- orthorhombic YSc₆InN₈ in Pmm2, (001)-plane biaxial strain: +1.5%: DFT-PBE mean atomic volume 12.4 Å³ per atom
- SrZrFe4 in F-43m, at 16 GPa: DFT-PBE mean atomic volume 14.1 Å³ per atom
- tetragonal LaYAl₂O₆ in I-42m, (001)-plane biaxial strain: +0.8%: MACE-MPA-0 (machine-learned potential) mean atomic volume 10.9 Å³ per atom
- orthorhombic Cr₃Pd₅Cu₄ in Pmmn: DFT-PBE mean atomic volume 14.1 Å³ per atom
- hexagonal ordered Cd₀.₈Hg₀.₂S in P6₃mc: PET-OMAD-S (machine-learned potential) mean atomic volume 24.9 Å³ per atom
- orthorhombic ordered Sn₀.₂₅Si₀.₂₅Ge₀.₅ in Pmm2, at 2 gigapascals: PET-MAD-S 1.6 (machine-learned potential) mean atomic volume 24.3 Å³ per atom
- tetragonal NiCu₂Zn in P4/mmm, at 6 gigapascals: optB88-vdW mean atomic volume 11.4 Å³ per atom; vs measured: NiCu2Zn (P4/mmm) at ambient pressure: volume = 12.01 Å³/atom (diffraction)
- tetragonal LiFeP in P4/nmm: DFT-PBE mean atomic volume 13.3 Å³ per atom
- monoclinic BiSbSeTe₂ in C2/m, (100)-plane biaxial strain: -3%: PBE+D3 mean atomic volume 31.9 Å³ per atom
- orthorhombic ordered SnZr₀.₅Ti₀.₅O₃ in Amm2, (001)-plane biaxial strain: +1.5%: DFT-r2SCAN mean atomic volume 14.0 Å³ per atom
- orthorhombic BaMgTe₂O₇ in Ama2, -1.5% [100] uniaxial strain: PET-OMat-S (machine-learned potential) mean atomic volume 14.7 Å³ per atom; vs measured: unstrained BaMgTe2O7 (Ama2): volume = 14.04 Å³/atom (296 K, diffraction)
- hexagonal ordered BaSnSe₁.₅Te₁.₅ in P-6m2, at 2 gigapascals: DFT-PBEsol mean atomic volume 29.9 Å³ per atom
- Ge3N4 in P31c, -2% biaxial strain in the (10-10) plane: PET-OMAD-S (machine-learned potential) mean atomic volume 12.1 Å³ per atom
- orthorhombic CsGeI₂Br in Pmmm: PET-OMat-S (machine-learned potential) mean atomic volume 40.8 Å³ per atom
- cubic strontium hexaboride in Pm-3m: DFT (LDA) mean atomic volume 10.1 Å³ per atom
- monoclinic CdCrO₂ in P2₁/m: DFT-PBE mean atomic volume 15.1 Å³ per atom
- tetragonal aluminium arsenate in I-4, (001)-plane biaxial strain: -1.6%: MACE-MPA-0+D3(BJ) (machine-learned potential) mean atomic volume 16.3 Å³ per atom; vs measured: unstrained AlAsO4 (P3121): volume = 13.66 Å³/atom (diffraction)
- η2-AlCu in C2/m, (100)-plane biaxial strain: +0.8%: EAM (force field) mean atomic volume 13.5 Å³ per atom; vs measured: unstrained AlCu (C2/m): volume = 14.03 Å³/atom (diffraction)
- monoclinic ordered In₀.₅Ga₁.₅O₃ in Cm, (100)-plane biaxial strain: +2.4%: DFT-PBE mean atomic volume 11.9 Å³ per atom
- orthorhombic Ga₄NSb₃ in Amm2: PET-OMAD-S (machine-learned potential) mean atomic volume 23.5 Å³ per atom
- orthorhombic TaMoW₂ in Pmmm: optB88-vdW mean atomic volume 16.5 Å³ per atom
- orthorhombic ordered Sr₀.₅Ca₀.₅TiO₃ in Imm2: rigid-ion Morse (force field) mean atomic volume 11.7 Å³ per atom
- cinnabar mercuric telluride in P3₁21: DFT-r2SCAN mean atomic volume 32.7 Å³ per atom; vs measured: HgTe (F-43m): volume = 34.01 Å³/atom (diffraction)
- rhombohedral ScNbC₂ in R-3m, (0001)-plane biaxial strain: +1%: DFT-PBEsol mean atomic volume 11.6 Å³ per atom
- MgSn3O4 in P4mm, at 6 GPa: MACE-MPA-0+D3(BJ) (machine-learned potential) mean atomic volume 15.2 Å³ per atom
- CO2 in R32: SevenNet-l3i5+D3(BJ) (machine-learned potential) mean atomic volume 9.2 Å³ per atom; vs measured: CO2 (Pa-3): volume = 14.82 Å³/atom (150 K, diffraction)
- GaP in Pa-3: DFT-PBEsol mean atomic volume 18.4 Å³ per atom; vs measured: GaP (F-43m): volume = 20.24 Å³/atom (diffraction)
- rhombohedral CSi₃ in R-3m: DFT-r2SCAN mean atomic volume 15.3 Å³ per atom
- trigonal Cd₆S₃SeTe₂ in P3m1, (0001)-plane biaxial strain: +3%: PET-MAD-S 1.6 (machine-learned potential) mean atomic volume 29.9 Å³ per atom
- trigonal TiSnSe₄ in P3m1: PET-MAD-S 1.6+D3(BJ) (machine-learned potential) mean atomic volume 24.3 Å³ per atom
- Ti3Co3GeSi2 in P-62m, -0.8% biaxial strain in the (0001) plane: DFT-PBE mean atomic volume 13.2 Å³ per atom
- rhombohedral ordered Si₀.₅Ge₀.₃Sn₀.₂ in R3m, -1.2% [0001] uniaxial strain: DFT (LDA) mean atomic volume 22.5 Å³ per atom